First-principles data

LaAgGa3 (space group I-4m2) by PET-MAD-S 1.6 (machine-learned potential) → G_VRH 37.22 GPa, aggregate Young's modulus Y (VRH) 95.90 GPa, elastic constant C11 124.2 GPa, elastic constant C12 43.34 GPa, elastic constant C13 56.63 GPa, elastic constant C33 118.7 GPa
tantalum tungsten sulfide (TaWS4) (space group P-6m2, hexagonal), +3% (0001) biaxial strain by r²SCAN+rVV10 → electronic density of states near the Fermi level (within about 0.2 eV) 0.393 states/eV per atom
SiGe (space group P-3m1) by GGA-PBE (remark: without LO-TO splitting) → ω_max(Γ) 469 cm-1; vs experimental value: Si0.5Ge0.5 (diamond-type random alloy, Fd-3m): highest zone-centre phonon 490 cm⁻¹ (film, 300 K, Raman scattering)
zinc-blende ZnS, -1% (111) biaxial strain by GGA-PBEsol → volume per atom 18.9 Å³/atom; vs experimental value: unstrained ZnS (F-43m): volume 20.51 Å³/atom (diffraction)
cadmium magnesium zinc telluride (Cd2MgZnTe4) (space group Aem2, orthorhombic) by HSE06@PBE → theoretical band gap 1.79 eV
Al8Te2Se5S, 2D sheet by GGA-PBEsol → electron affinity 3.93 eV
niobium vanadium oxide (Nb3VO8) (space group Cmmm, orthorhombic), +2.4% [001] uniaxial strain by LAK → magnetic moment per atom 0.23 Bohr magnetons per atom
potassium lithium chromium oxide (K3LiCr2O8) (space group P-3m1, trigonal) by PET-OMat-S+D3(BJ) (machine-learned potential) → bulk modulus K 37 GPa
CsCl-type AlFe by GGA-PBE → electronic density of states near the Fermi level (within about 0.2 eV) 1.107 states/eV per atom, Fermi-surface average of v_F 3.008 10⁵ m/s, spin polarization P close to the Fermi level -79.19 %, largest single-site spin moment (m_max) 0.793 μB; vs experimental value: ordered moment 0 μB (for Fe)
molybdenum rhenium sulfide (Mo3ReS8) (space group P-6m2, hexagonal), +2% (0001) biaxial strain by PBE+D3(BJ) → strain along the (0001) plane normal -0.840 %
Sr2PbZrO6 (space group Fm-3m) by HSE06@PBE → theoretical direct gap E_g,dir 4.473 eV
MoNbSe2Te2 (space group P-6m2, hexagonal) by rev-vdW-DF2 → volume per atom 23.3 Å³/atom
cubic BaTiO3 (space group Pm-3m), -3.6% uniaxial strain along [110] by HSE03 → theoretical direct gap E_g,dir 2.831 eV; vs experimental value: unstrained BaTiO3 (Pm-3m): band gap 3.41 eV (thermal gap from high-temperature equilibrium conductivity (above 600 C), conductivity minimum vs PO2)
Ni-Cu compound Ni2Cu3 (space group C2/m, monoclinic), -2% [100] uniaxial strain by GGA-PBEsol → volume per atom 10.9 Å³/atom
cesium tin sulfide (Cs4SnS4) (space group P-43m, cubic) by GGA-PBE (remark: doubtful: it includes the strain energy of another functional's geometry) → formation energy per atom -0.98 eV per atom
hafnium tantalum carbide (HfTa4C5) (space group R-3m, rhombohedral), -0.5% (0001) biaxial strain by r²SCAN → electronic density of states near the Fermi level (within about 0.2 eV) 0.259 states/eV per atom
C7Sn (space group Cm) by GFN1-xTB (tight binding) (remark: doubtful: it relaxed to a cell whose proportions differ from the given one's by over 8%) → θ_D^el 650.9 K
C54 TiSi2 (space group Fddd, orthorhombic), -1.6% (010) biaxial strain by PET-MAD-S 1.6 (machine-learned potential) → strain energy 9.462 meV/atom, mean biaxial stress (tension positive) -7.191 GPa
bismuth scandium oxide (BiScO3) (space group R3m, rhombohedral) by GGA-PBEsol → volume per atom 14.5 Å³/atom; vs experimental value: BiScO3 (C2): volume 13.73 Å³/atom (diffraction)
orthorhombic ZnSiN2 (space group Pna21) by GGA-PBE → conduction-band effective mass 0.37 m₀
scandium tantalum oxide (ScTaO4) (space group Pnc2, orthorhombic), -1.6% [001] uniaxial strain by GGA-PBE → strain energy 1.616 meV/atom, uniaxial stress (+ tensile, − compressive) -2.650 GPa
zinc-blende InP (space group F-43m) by GW (G₀W₀@PBE) → theoretical band gap 0.89 eV; vs experimental value: band gap 1.29 eV (zincblende, 300 K)
ordered SnS1.5Te0.5 (space group R-3m, rhombohedral) by DFT-LDA (remark: doubtful: it includes the strain energy of another functional's geometry) → formation energy per atom -0.38 eV per atom
ordered Sc0.5Al0.5N (space group R-3m, rhombohedral), +2% (11-20) biaxial strain by GGA-PBE → unit-cell edge length c 15.12 Å, crystal density 4.022 g cm⁻³, average distance from each atom to its closest neighbor 2.137 Å, smallest first-neighbour distance of nitrogen 2.105 Å, longest N–neighbour distance in the first coordination sphere 2.245 Å, strain along the (11-20) plane normal -0.852 %